We ran LDA+SOC on TiMoSi3C5 in No. 156 and found that its computed band-gap energy is 0.00 eV.
We ran GGA-PBEsol on Mg2BeO3 in No. 9 and found that its conduction-band effective mass is 0.37 m_0.
When Al8P7As in No. 216 is calculated with GGA-PBEsol, the ΔEf is -0.56 eV per atom.
When TiFeCoSi in No. 216 (+1.5% biaxial strain in the (001) plane) is calculated with HSE06, the net magnetization is 0.25 μ_B/atom. Experimentally, unstrained TiFeCoSi (F-43m) has a saturation moment per atom of 0.3108 μB (magnetometry).
When L-Mg2NF (at 5 GPa) is calculated with HSE06+BSE, the refractive index at 589 nm including excitonic effects is 1.974.
We ran MACE-MPA-0 (machine-learned potential) on CaScCu2Pb2 in P-3m1 and found that its K0 is 51 GPa.
When HfRuAl2 in No. 216 is calculated with HSEsol, the computed band-gap energy is 0.45 eV.
We ran PET-OMat-S (machine-learned potential) on TaIr2Ga in No. 123 (remark: without LO-TO splitting) and found that its maximum zone-center phonon frequency (no LO-TO splitting) is 227 1/cm.
We ran MS1 on CsLi2BiBr6 in No. 148 (remark: doubtful: it includes the strain energy of another functional's geometry) and found that its ΔEf is -1.41 eV per atom.
We ran GGA-PBEsol on Mo3WO6 in R3 and found that its K0 is 301 GPa.
We ran r²SCAN on HfNbVN3 in No. 149 and found that its density of states within about 0.4 eV of the Fermi energy is 0.317 states/eV per atom, its DOS spin polarization near EF is -44.67 % and its largest atomic spin magnetic moment is 1.571 μB.
When Ni3FeAl4 in No. 123 is calculated with HSE12s, the elastic stiffness constant C33 is 351.8 GPa, the elastic stiffness constant C44 is 119.9 GPa, the ν_VRH is 0.247, the polycrystalline longitudinal sound velocity is 7.267 km s⁻¹, the isotropic aggregate VS is 4.211 km s⁻¹ and the Debye temperature from elastic wave velocities is 615.7 K.
We ran PBEsol+DMFT on Co2Sn3Ge in No. 224 and found that its maximum PM-phase persistent d-shell moment is 0.093 μB, its instantaneous d-shell moment (maximum over sites) is 1.330 μB and its quasiparticle mass renormalisation is 1.186.
We ran r²SCAN on Ca3Cu2Ga in No. 123 (remark: without LO-TO splitting) and found that its maximum zone-center phonon frequency (no LO-TO splitting) is 188 1/cm.
When Na2BaSiSe4 in I-42m is calculated with r²SCAN, the conduction-band effective mass is 0.45 m_0.
We ran GGA-PBEsol on Ir5Pt in No. 65 (+1% biaxial strain in the (001) plane) and found that its frequency of the lowest Γ-point optical mode (negative values denote imaginary frequencies) is 103.1 1/cm.